Calculated properties

compound	symmetry	system	method	remark	result	lab value
VHfS2Se2	-	two-dimensional crystal, +0.5% in-plane biaxial strain	PBE	-	spin polarization near the Fermi level 85.06 %; maximum site-projected spin moment 1.172 μ_B; strain energy 0.368 meV per atom; mean normal membrane stress (tension positive) 0.376 N/m	-
CaIrO3 (calcium iridate)	Cmcm	at a pressure of 4 GPa	optB88-vdW	-	spin polarization near the Fermi level -5.89 %	-
SrVO3	Pm-3m	lattice fixed to that of SrMoO3	PBEsol	doubtful: the k-mesh, or the interpolation on it, may be too coarse	spin polarization near the Fermi level 17.75 %; maximum site-projected spin moment 0.354 μ_B	-
CuZnPb2O6	R3	-	PBE+U	-	spin polarization near the Fermi level -87.67 %	-
Cu2CdSnO4	P-3m1	+0.5% equibiaxial strain in (10-10)	PBEsol	-	spin polarization near the Fermi level -35.39 %; maximum site-projected spin moment 0.177 μ_B; strain energy 0.372 meV per atom; mean in-plane stress (negative in compression) 0.965 GPa	-
Ta2Cr3NbC6	Pmmm	uniaxially strained by +0.75% along [010]	PBEsol	-	spin polarization near the Fermi level 39.70 %; maximum site-projected spin moment 1.921 μ_B; strain energy 0.948 meV per atom; applied uniaxial stress (σ > 0 for tension) 4.354 GPa	-
Co2Pd2Mn	R3m	+2.4% (0001) biaxial strain, out-of-plane dimension fixed	PBEsol	-	spin polarization near the Fermi level -45.50 %; mean in-plane stress (negative in compression) 8.969 GPa	-
V3PdHg8	P4/mmm	-	PBE	-	spin polarization near the Fermi level 32.60 %; maximum site-projected spin moment 2.793 μ_B	-
Li4MnCo3O8	R-3m	-	optB88-vdW	doubtful: the average over energy may be far from the value at the Fermi level itself, and can even change the other way	spin polarization near the Fermi level -76.83 %	-
MnGe (manganese monogermanide)	P2_13	+0.75% equibiaxial strain in (001)	PBEsol	-	spin polarization near the Fermi level -0.14 %; maximum site-projected spin moment 2.033 μ_B; strain energy 1.084 meV per atom; mean in-plane stress (negative in compression) 2.264 GPa	MnGe (P213): ordered moment = 1.81 μB (for Mn, in a model of a helix of constant moment, at 1.8 K, by neutron diffraction, on a powder)
Ti3Co3Ge2Si	P-62m	+1% equibiaxial strain in (0001)	PBE	-	spin polarization near the Fermi level 11.77 %; maximum site-projected spin moment 0.308 μ_B; strain energy 1.135 meV per atom; mean in-plane stress (negative in compression) 1.696 GPa	-
VSSe	P3m1	+0.8% equibiaxial strain in (0001)	PBE+D3(BJ)	-	spin polarization near the Fermi level 1.08 %; strain energy 0.921 meV per atom; mean in-plane stress (negative in compression) 1.171 GPa	-
La2MoN2O2	P-6m2	at 6 GPa	WC	doubtful	spin polarization near the Fermi level -17.91 %	-
LaNdCuO4	I4mm	-	r2SCAN	-	spin polarization near the Fermi level 88.63 %; maximum site-projected spin moment 2.537 μ_B	-
Mn2P (dimanganese phosphide)	P-62m	ferromagnetic configuration	PBEsol	-	spin polarization near the Fermi level 40.97 %; maximum site-projected spin moment 2.547 μ_B	Mn2P (hexagonal, P-62m): ordered moment = 0.02 μB (for Mn, 4.2 K, Mn I site)
BiFeO3	R3m	-	PBE	not the ground state; doubtful	spin polarization near the Fermi level -58.46 %	-